Calculated properties

According to DFT-HSE06, a sheet of Cu2MoSe4 (space group I-42m) (3 layers) has a theoretical smallest direct gap of 1.994 eV.
According to DFT-HSE06, the (100) surface of Sc2InGa2N5 (space group C2/m) (10.4 Å film) has a theoretical smallest direct gap of 1.396 eV.
According to DFT-HSE06, Cu2HfS3 (010) (space group P2_1/m, #11) (3.6 Å thick) has a theoretical smallest direct gap of 2.248 eV.
In the lab, bulk ZrSe2 (P-3m1) shows a smallest direct gap of 1.61 eV. According to HSE06+D3, a sheet of ZrSe2 (space group P-6m2) (5 layers) has a theoretical smallest direct gap of 1.807 eV.
At the HISS level, Mg2Cd3S3Se2 (space group Imm2, #44) shows a theoretical smallest direct gap of 2.739 eV.
According to HSE12, Pb4SnSe5 (100) (space group C2/m, #12) (18.6 Å thick) has a theoretical smallest direct gap of 0.887 eV.
According to DFT-r2SCAN, Bi2Sb2Te3 (11-20) (space group R-3m, #166) (8.7 Å thick) has a theoretical smallest direct gap of 0.488 eV.
According to DFT-HSE06, the (110) surface of AgAsO3 (space group C2/m) (8.2 Å film) has a theoretical smallest direct gap of 3.070 eV.
At the DFT-HSE06 level, BeCd2SeTe2 (100) (space group I-4m2, #119) (6.4 Å thick) shows a theoretical smallest direct gap of 2.186 eV.
At the WC level, LuAgTe2 (100) (space group P-42_1m, #113) (10.3 Å thick) shows a theoretical smallest direct gap of 0.689 eV.
At the DFT-HSE06 level, Sr2ZnPAs (100) (space group P2_1/m, #11) (7.0 Å thick) shows a theoretical smallest direct gap of 1.070 eV.
According to DFT-HSE06, CsRbHOCl (space group Cm, #8) has a theoretical smallest direct gap of 4.757 eV.